DFT results

ReNbTe4 (P3m1), at 1.5 GPa / rev-vdW-DF2 / net magnetic moment 0.1 μB/atom
nickel orthosilicate spinel, under biaxial strain of +2.4% in the (111) plane / DFT-PBEsol / net magnetic moment 0.6 μB/atom
MnFe5Se6 (P-3m1), +1.2% biaxial strain in the (0001) plane / DFT (LDA) / net magnetic moment 0.2 μB/atom
monoclinic CoRu (#12) / DFT-PBE / net magnetic moment 0.5 μB/atom
tetragonal nickel (#139), P = 4 GPa / DFT-r2SCAN / net magnetic moment 0.6 μB/atom; vs experiment: Ni (fcc, Fm-3m) at ambient pressure: saturation moment per atom 0.61 μB
trigonal AlFe6Zr4Sb (#164), antiferromagnetic order between adjacent (0001) planes / LAK / net magnetic moment 0.0 μB/atom
hexagonal Co4GeTi (#187) / DFT (LDA) / net magnetic moment 0.0 μB/atom
Mo4GaS8 (F-43m) / rev-vdW-DF2 / net magnetic moment 0.1 μB/atom
orthorhombic VZr2HfN4 (#25) / rSCAN / net magnetic moment 0.3 μB/atom
tetragonal Co2SrP2 (#139) / DFT-PBE / net magnetic moment 0.1 μB/atom
rhombohedral Sb2MnFeO6 (#146) / DFT-r2SCAN / net magnetic moment 0.1 μB/atom
FeCo (Pm-3m), on the lattice of BeCo / DFT-PBE / net magnetic moment 2.0 μB/atom; vs experiment: unstrained FeCo (ordered CsCl type, Pm-3m): saturation moment per atom 2.5 μB (298 K, atomically ordered, approximate value)
orthorhombic iron selenide (#67), P = 2 GPa / DFT-r2SCAN / net magnetic moment 0.0 μB/atom
K2NiF4-type MnSr2O4, [100]–[001] shear strain: +2.25% / DFT (LDA) / net magnetic moment 0.0 μB/atom
ilmenite-type MnSnO3, P = 5 GPa / PBEsol+U / net magnetic moment 0.0 μB/atom
CsCl-type FeV, -1.5% biaxial strain parallel to (001), zero out-of-plane strain / DFT-PBEsol / net magnetic moment 0.4 μB/atom; vs experiment: unstrained FeV (Pm-3m): saturation moment per atom 0.41 μB (saturation magnetisation)
monoclinic FeMnGe2 (#4), [100] axis strained by +1.6%, remaining dimensions unchanged / DFT-r2SCAN / net magnetic moment 1.1 μB/atom
rhombohedral VZnLa2O6 (#148) / PBE+U / net magnetic moment 0.1 μB/atom
L10 FeNi (P4/mmm) / DFT-PBEsol / net magnetic moment 1.6 μB/atom; vs experiment: FeNi (alloy, Fm-3m): saturation moment per atom 1.64 μB (magnetic induction)
orthorhombic RuTiO4 (#65) / RPBE / net magnetic moment 0.2 μB/atom
Fe2CoPd (P4mm) / RPBE / net magnetic moment 1.9 μB/atom
trigonal PtVSSe3 (#156), +1.6% biaxial strain parallel to (0001), zero out-of-plane strain / PBE+D3(BJ) / net magnetic moment 0.2 μB/atom
tetragonal Au2Mn (#139), +2.4% biaxial strain parallel to (001), zero out-of-plane strain / vdW-DF-cx / net magnetic moment 1.4 μB/atom; vs experiment: unstrained Au2Mn (tetragonal, I4/mmm): saturation moment per atom 1.16 μB (in a saturating field, field-induced ferromagnetic state, extrapolated to infinite field and 0 K, magnetization)
rhombohedral CrIrK6F12 (#166), P = 8 GPa / DFT-r2SCAN / net magnetic moment 0.1 μB/atom